{"formula": "As1 Mn2", "sg": "P4/nmm, no. 129", "case": "+3% uniaxial deformation along [100]", "xc": "PBEsol+SOC", "calculated bandgap energy [eV]": 0.00}
{"formula": "ordered Si0.5Ge0.25Sn0.25", "sg": "Fmm2, no. 42", "xc": "DFT (LDA)", "cell volume per atom [Å3/atom]": 24.8}
{"formula": "famatinite Cu3SbS4", "case": "+2% uniaxial deformation along [100]", "xc": "mBEEF", "DOS within ~0.2 eV of E_F [states/eV per atom]": 0.166}
{"formula": "CdIn2GeSbAs3", "sg": "Cm", "case": "+1.5% uniaxial strain along [010]", "xc": "DFT (r2SCAN)", "remark": "doubtful: differences from other cells or methods may come from unequal k-meshes, smearings or other settings; without LO-TO splitting", "highest-frequency Γ mode without LO–TO splitting [1/cm]": 249}
{"formula": "Al1 Ga2 P1 Sb2", "sg": "Imm2, no. 44", "xc": "DFT-PBEsol", "remark": "without LO-TO splitting", "highest-frequency Γ mode without LO–TO splitting [1/cm]": 377}
{"formula": "ordered HfSn0.5Ge0.5O4", "sg": "Cmm2, no. 35", "xc": "hybrid DFT (HSE06)", "calculated direct gap E_g,dir [eV]": 4.333}
{"formula": "ordered MoSe1.25Te0.75", "sg": "P3m1, no. 156", "xc": "BEEF-vdW", "electron effective mass [m0]": 0.74}
{"formula": "ordered CdSe0.2Te0.8", "sg": "Imm2, no. 44", "xc": "PBEsol+D3(BJ)", "cell volume per atom [Å3/atom]": 32.3}
{"formula": "Ge2 Mo1 Ni2 Pd1", "sg": "P4mm, no. 99", "case": "under uniaxial strain of -1.5% in the [001] direction, other dimensions fixed", "xc": "AM05", "calculated bandgap energy [eV]": 0.00}
{"formula": "Ge1 Sc2 Se1", "sg": "R-3m, no. 166", "case": "+2.25% [0001]/[1-100] shear strain", "xc": "WC", "calculated bandgap energy [eV]": 0.00}
{"formula": "As1 Ga1 Mg2 N4", "sg": "Pmn2_1, no. 31", "xc": "DFT-PBEsol", "bulk elastic modulus [GPa]": 149}
{"formula": "In1 Pd1", "sg": "Pnma, no. 62", "xc": "TM", "calculated bandgap energy [eV]": 0.00, "observed": "In1 Pd1 (B2, Pm-3m): band gap 0 eV (a metal, no gap)"}
{"formula": "Mg2CaBN3", "sg": "P63/mmc", "xc": "hybrid DFT (HSE06)", "calculated bandgap energy [eV]": 0.85}
{"formula": "K1 O1 Rb1", "sg": "F-43m, no. 216", "xc": "LAK", "median optical transition energy [eV]": 6.890}
{"formula": "MgYIr2Ga2", "sg": "P-3m1", "xc": "LDA+SOC", "DOS within ~0.2 eV of E_F [states/eV per atom]": 0.311}
{"formula": "Cr1 Ga1 Mn2", "sg": "Fm-3m, no. 225", "case": "-1.2% equibiaxial strain in (001)", "xc": "r2SCAN+SOC", "remark": "doubtful: the run may have ended in a false, metastable or unconverged electronic or spin state", "DOS within ~0.2 eV of E_F [states/eV per atom]": 0.818, "maximum local spin moment [Bohr magnetons]": 3.827, "highest atom-resolved orbital moment m_L in absolute value [Bohr magnetons]": 0.020}
{"formula": "Br4 K2 Pb1", "sg": "C2/m, no. 12", "xc": "hybrid DFT (HSE06)", "lowest q = 0 optical phonon frequency ν_opt (minus sign if imaginary) [1/cm]": 39.88}
{"formula": "RuAu", "sg": "P-3m1", "xc": "hybrid DFT (HSE06)", "cell volume per atom [Å3/atom]": 15.5}
{"formula": "half-Heusler TiPdGe", "xc": "DFT (LDA)", "cell volume per atom [Å3/atom]": 16.5, "observed": "TiPdGe (P-62m): volume 15.52 Å³/atom (293 K, diffraction)"}
{"formula": "As4 Hg1 Sc4 Se1", "sg": "R3m, no. 160", "case": "under uniaxial strain of +3% in the [11-20] direction, other dimensions fixed", "xc": "DFT (r2SCAN)", "strain energy per atom [meV atom⁻¹]": 5.754, "stress along the uniaxial loading direction (positive for tension) [GPa]": 2.124}
{"formula": "Al1 Fe1 Mn1 Pt1", "sg": "F-43m, no. 216", "xc": "DFT (r2SCAN)", "remark": "doubtful: the run may have ended in a false, metastable or unconverged electronic or spin state", "cell volume per atom [Å3/atom]": 13.5}
{"formula": "MoVB4", "sg": "Immm", "xc": "DFT-PBEsol", "E_f [eV/atom]": -0.57}
{"formula": "L12 TiCo3", "sg": "Pm-3m", "case": "-0.75% biaxial strain in the (001) plane", "xc": "MACE-MPA-0 (machine-learned potential)", "cell volume per atom [Å3/atom]": 11.6, "observed": "unstrained TiCo3 (Pm-3m): volume 11.80 Å³/atom (diffraction)"}
{"formula": "CaIrAu", "sg": "Imma", "xc": "hybrid DFT (HSE06)", "DOS within ~0.2 eV of E_F [states/eV per atom]": 0.556}